Computed values

TaWN2 in P3m1, (11-20) surface, 9.1 Å film by DFT-PBE -> electron work function 3.98 eV
IrPt$_{2}$NiAl$_{4}$ in Pmm2 by DFT (r2SCAN) -> density of states within about 0.4 eV of the Fermi energy 0.344 states/eV per atom
Au$_{2}$In$_{3}$Sn in R$\bar{3}$m, substitutional cadmium on the gold site ($\mathrm{Cd_{Au}}$) (next to 5 In and 3 Sn), x_Cd = 8.33% by DFT-PBEsol -> density of states within about 0.4 eV of the Fermi energy 0.336 states/eV per atom
WIrO$_{6}$ in P4/mmm by DFT (LDA) -> density of states within about 0.4 eV of the Fermi energy 0.397 states/eV per atom
C11b Cr2Al in I4/mmm by DFT-PBEsol -> density of states within about 0.2 eV of the Fermi energy 0.857 states/eV per atom, mean carrier speed at the Fermi energy 2.731 10⁵ m/s
(001) rutile titania surface, 7.4 Å slab by PET-OMAD-S (machine-learned potential) -> surface energy σ 1.74 J m-2 [measured: TiO2 (rutile, P42/mnm): mean surface energy 2.2 J/m² (calorimetry)]
SnGeSeTe in Pm by DFT (r2SCAN) -> calculated largest gap near E$_{F}$ 0.640 eV, calculated highest occupied to lowest unoccupied eigenvalue gap 0.640 eV
Hf$_{2}$CoNi$_{3}$Si$_{4}$ in Cm by DFT-PBEsol -> mean separation ⟨d⟩ between nickel and its 4 closest neighbors 2.238 Å
HfZrSn$_{2}$O$_{8}$ in I$\bar{4}$ by DFT-PBE -> V/N 11.7 Å3/atom
(110) MnCo$_{3}$ surface in P4/mmm, 7.9 Å slab by DFT-PBEsol -> surface energy σ 2.58 J m-2
TaNbS$_{4}$, two-dimensional structure by BLYP (remark: doubtful) -> density of states within about 0.4 eV of the Fermi energy 0.675 states/eV per atom
GaAlAs$_{2}$ in Pmn2$_{1}$, substitutional lead on the aluminum site ($\mathrm{Pb_{Al}}$), 1 out of 8 by DFT (LDA) (remark: doubtful: it includes the strain energy of another functional's geometry) -> substitution energy E$_{sub}$ 2.06 eV
MgZnSi$_{2}$N$_{4}$ in Pc, neutral vacancy on the silicon sublattice ($\mathrm{V_{Si}}$) (site 1 of 2), cell size N$_{atoms}$ = 32 by DFT-PBEsol -> average outward relaxation of the first-neighbor shell around the defect 0.251 Å, largest host-atom relaxation distance 0.290 Å
(010) InGaAlP$_{3}$ surface in Imm2, 6.0 Å slab by DFT-PBE -> electron affinity 4.84 eV
(010) SnGeSi$_{4}$ surface in Imm2, 8.0-Å-thick slab passivated with hydrogen by HSE06@PBE -> calculated VBM–CBM gap 1.51 eV
GaS in P-6m2, sheet, 1 layer by PBE+D3(BJ) -> ionization energy 6.31 eV [measured: GaS (P63/mmc): ionisation energy 6.5 eV (ultraviolet photoemission in ultrahigh vacuum)]